Calculated properties

Fe₃Co₃Ga₂C (P4mm, #99), at 1.5 GPa by PBE -> change in volume -0.826 %
Sc₂InGa₂N₅ (R-3m, #166), with the lattice vectors of Sc₂InAl₂N₅ by PBEsol -> mean distance to the nearest neighbour 2.163 Å, mean distance from the Ga site to its 6 nearest neighbours 2.138 Å
ScIn₂AlN₄ (C2, #5) by PET-OMat-S (machine-learned potential) -> volume 11.6 Å³ per atom
β-Si3N4 (P63/m), +2% uniaxial strain along [0001] by PBEsol -> volume 10.6 Å³ per atom; vs experiment: unstrained Si3N4 (P63/m): volume = 10.40 Å³/atom (295 K, diffraction)
Nb₃WO₈ (P2/m, #10), ε_[010] = -2%, uniaxial by PBEsol -> lattice constant a 4.968 Å, lattice constant b 2.760 Å, lattice constant c 9.954 Å, density 7.184 g/cm³, mean distance to the nearest neighbour 1.991 Å, shortest distance from O to its first shell of neighbours 1.958 Å
Mg₅S₄Te (I-4m2, #119) by PBEsol -> hole mass (harmonic mean over directions) 0.609 m_e
NbW₂CN₂ (P-6m2, #187) by AM05 -> volume 10.3 Å³ per atom
InAlN₂ (I-42d, #122) by MACE-MPA-0 (machine-learned potential) -> energy relative to the P3m1 structure -84.80 meV/atom
GaS, free-standing 2D crystal, -1.5% in-plane biaxial strain by CHGNet 0.3.0 (machine-learned potential) (remark: without LO-TO splitting) -> highest zone-center phonon 251 cm⁻¹
SnSeTe (P3m1, #156), ε_[1-100] = -2.25%, uniaxial by SCAN -> density of states within about 0.2 eV of the Fermi level 0.458 states/eV per atom, mean Fermi velocity 6.737 10⁵ m/s
Ga2SiO5 (Pnma) by HSE06@PBE -> calculated band gap 4.96 eV
PdNiSi (P3m1, #156) by optB88-vdW (remark: doubtful: it relaxed to a cell whose proportions differ from the given one's by over 8%) -> volume 13.6 Å³ per atom
NbSI₂, free-standing 2D crystal by AM05 -> electron effective mass 0.32 electron masses
ReSSe (P-3m1, #164) by PBE+D3(BJ) -> elastic constant C33 74.01 GPa, elastic constant C44 18.36 GPa, Poisson's ratio (Hill average) 0.266
wurtzite InSb (P6₃mc, #186) by PBE+D3(BJ) (remark: doubtful) -> elastic constant C44 15.16 GPa, Poisson's ratio (Hill average) 0.307, Vickers hardness (empirical estimate) 2.775 GPa, longitudinal speed of sound in a polycrystal 3.428 km/s, transverse speed of sound in a polycrystal 1.811 km/s, elastic Debye temperature 184.2 K; vs experiment: InSb (F-43m): longitudinal speed of sound = 3.8 km/s, transverse speed of sound = 1.91 km/s (293 K); InSb (sphalerite, F-43m): Poisson's ratio = 0.27; InSb (zinc blende, F-43m): microindentation hardness = 225 kgf/mm² (20 g load, PMT-3 microhardness tester); InSb (zincblende, F-43m): Debye temperature = 200 K (0 K)
TiWGe2Si2 (C2) by MACE-MPA-0 (machine-learned potential) (remark: without LO-TO splitting) -> highest zone-center phonon 356 cm⁻¹
Heusler LiAg₂Sn (Fm-3m, #225) by PBEsol -> volume 17.6 Å³ per atom; vs experiment: volume = 17.90 Å³/atom (293 K, diffraction)
monoclinic ZrO2 (P21/c), +1.5% biaxial strain in the (001) plane by HSE06@PBE -> calculated smallest direct gap 5.579 eV; vs experiment: unstrained ZrO2 (monoclinic, P21/c): smallest direct gap = 5.3 eV (electron energy loss spectroscopy)
hcp Ta (P6₃/mmc, #194) by PET-OMat-S (machine-learned potential) -> volume 18.8 Å³ per atom; vs experiment: Ta (P-421m): volume = 18.44 Å³/atom (295 K, diffraction)
WTiO₄ (Cmmm, #65), ε_[010] = +0.8%, uniaxial by PBEsol -> lattice constant a 6.634 Å, lattice constant b 6.914 Å, lattice constant c 2.831 Å, density 7.564 g/cm³, mean distance to the nearest neighbour 1.976 Å, shortest distance from W to its first shell of neighbours 1.957 Å
HfZrCN (P4/mmm) by WC -> density of states within about 0.2 eV of the Fermi level 0.236 states/eV per atom, mean Fermi velocity 8.489 10⁵ m/s
MnIrGa₂ (P4/mmm, #123), uniaxial strain ∥ [100]: +1%, transverse dimensions constant by PET-OMat-S (machine-learned potential) -> energy relative to the unstrained cell 1.042 meV/atom, uniaxial stress, positive in tension 2.329 GPa
PtSi (P6₃mc, #186) by PBE (remark: doubtful: it includes the strain energy of another functional's geometry) -> formation energy -0.38 eV per atom; vs experiment: PtSi (Pnma): formation enthalpy = -120 kJ/mol (298.15 K)
AgAlSeTe (Cc, #9), biaxial ε_∥ = -3.6%, (001) plane by HSE06@PBE -> calculated smallest direct gap 2.000 eV
CdSiN₂ (P-6m2, #187) by r²SCAN+D3(BJ) -> formation energy 0.98 eV per atom
Y₂PN (P4/mmm, #123) by PET-OMat-S (machine-learned potential) -> formation energy -1.40 eV per atom
HgZnSSe (R3m, #160) by PBEsol0 -> calculated smallest direct gap 1.181 eV
KMgAs (P4/nmm, #129), biaxial ε_∥ = +3%, (100) plane by PW91 -> energy relative to the unstrained cell 9.067 meV/atom, mean in-plane stress, positive in tension 1.587 GPa
Li₂NF (P-6m2, #187) by SevenNet-l3i5 (machine-learned potential) -> volume 9.6 Å³ per atom
RuFe₂BC (Pnnm, #58) by PBE -> magnetic moment 0.75 μB per atom
Ga3AlAs4 (Pm), +1.5% shear strain between [001] and [100] by PBE -> electron effective mass 0.04 electron masses
HfZr2O6 (Immm), at 8 GPa by PET-OMat-S (machine-learned potential) -> volume 10.7 Å³ per atom